Task: estimate the r2SCAN result for the ytterbium nickel phosphide Yb2Ni12P7 (No. 174).
Answer: net magnetization 0.00 Bohr magnetons per atom

Q: What does BEEF-vdW give for CuCd(SeO3)2 (No. 14)?
A: The unit cell dimension a is 7.547 angstrom, the b-axis length is 11.412 angstrom, the length of lattice vector c is 7.443 angstrom and the beta is 95.18 degrees.

Q: What does PBE+D3 give for elemental ruthenium (Ru)?
A: The unit cell dimension a is 2.699 angstrom and the length of lattice vector c is 4.262 angstrom.
As measured, it has a = 2.71, c = 4.28 Å (hexagonal).

Task: estimate the PBEsol, harmonic, on the crystal relaxed again in that result for spinel cadmium dichromium tetraoxide.
Answer: highest vibrational frequency at Γ including longitudinal-transverse optical splitting 667 cm⁻¹

Task: estimate the vdW-DF-cx result for haydeeite (Cu3Mg(OH)6Cl2).
Answer: spin magnetic moment of Cu 0.63 μ_B

Q: What does r2SCAN+D3 give for α-trimagnesium dibismuthide?
A: The unit cell dimension a is 4.630 angstrom and the length of lattice vector c is 7.343 angstrom.
Experiment gives it a = 4.666, c = 7.401 Å (D5_2 (La2O3 type)).

Q: What does LDA give for cubic vanadium(II) oxide?
A: The ΔEf is -1.86 eV per atom.
As measured, VO (Fm-3m) has a formation enthalpy of -100 kcal/mol (298 K).

Q: What does HSE06 give for Zr3Al (Pm-3m)?
A: The average volume per atom is 20.9 Å3/atom.
Experiment gives it a volume of 21.18 Å³/atom (diffraction).

Q: What does PBE+D3 give for monoclinic lanthanum(III) phosphate?
A: The calculated Eg (direct) is 4.70 eV.
When LaPO4 (P21/c) is measured, the band gap is 8.7 eV.

Q: What does vdW-DF-cx give for copper iron disulfide (CuFeS2) (No. 122) (remark: the same as without the splitting, since it is a metal in vdW-DF-cx)?
A: The highest vibrational frequency at Γ including longitudinal-transverse optical splitting is 379 cm⁻¹.

Q: What does PBE0 give for chromium gallium carbide (Cr2GaC) (No. 194)?
A: The unit cell dimension a is 2.968 angstrom and the length of lattice vector c is 12.711 angstrom.
Measurements on Cr2GaC (P63/mmc) find a = 2.88, c = 12.61 Å.

Q: What does PBE+U give for cubic ferrous disulfide?
A: The calculated Eg (direct) is 0.59 eV.

Q: What does B3LYP give for AuBe5-type ZrNi5 (No. 216)?
A: The net magnetization is 0.33 Bohr magnetons per atom.

Q: What does PBEsol give for barium boride (BaB6) (No. 221)?
A: The unit cell dimension a is 4.241 angstrom.
Measurements on BaB6 (Pm-3m) find a = 4.271 Å (CaB6 type, 300 K, X-ray diffraction).

Task: estimate the HISS result for 1T-zirconium(IV) selenide (No. 164) (on the r2SCAN+rVV10 structure).
Answer: calculated Eg (direct) 2.19 eV
Measurements on ZrSe2 (P-3m1) find a smallest direct gap of 1.61 eV.

Task: estimate the PBE result for Ce15B8N25 (No. 167).
Answer: average volume per atom 12.6 Å3/atom
Experiment gives it a volume of 13.38 Å³/atom (diffraction).

Q: What does vdW-DF-cx give for ErSi2 (P6/mmm)?
A: The ΔEf is -0.55 eV per atom.

Q: What does B3LYP give for wurtzite silver monoiodide?
A: The unit cell dimension a is 4.784 angstrom and the length of lattice vector c is 7.826 angstrom.
Experiment gives it a = 4.596, c = 7.518 Å (single crystal, 295 K, single-crystal X-ray diffraction).

Task: estimate the RPBE result for CeMoO4Cl (No. 7).
Answer: spin magnetic moment of Ce 0.91 μ_B and spin magnetic moment of Mo 0.02 μ_B

Q: What does B3LYP give for CaCl2-type CaBr2 (Pnnm)?
A: The unit cell dimension a is 6.910 angstrom, the b-axis length is 6.934 angstrom and the length of lattice vector c is 4.427 angstrom.
In experiments on it, a = 6.584, b = 6.871, c = 4.342 Å (diffraction, on the paper's own axes).

Q: What does vdW-DF2 give for skutterudite cobalt triarsenide?
A: The bulk modulus K is 81 GPa.
When CoAs3 (Im-3) is measured, the bulk modulus is 101 GPa (skutterudite).

Task: estimate the vdW-DF-cx result for calcium gadolinium oxoborate (Ca4GdO(BO3)3) (No. 8).
Answer: unit cell dimension a 8.062 angstrom, b-axis length 15.980 angstrom, length of lattice vector c 3.538 angstrom and beta 101.17 degrees
Measurements on it find a = 8.105, b = 16.032, c = 3.56 Å (295 K, powder XRD, on the paper's own axes).

Task: estimate the LC-ωPBE result for frohbergite (iron ditelluride) (on the r2SCAN structure).
Answer: calculated Eg (direct) 5.73 eV

Task: estimate the rev-vdW-DF2 result for muriate of potash (KCl).
Answer: bulk modulus K 19 GPa
In the lab, it shows a bulk modulus of 18.2 GPa (298 K, adiabatic).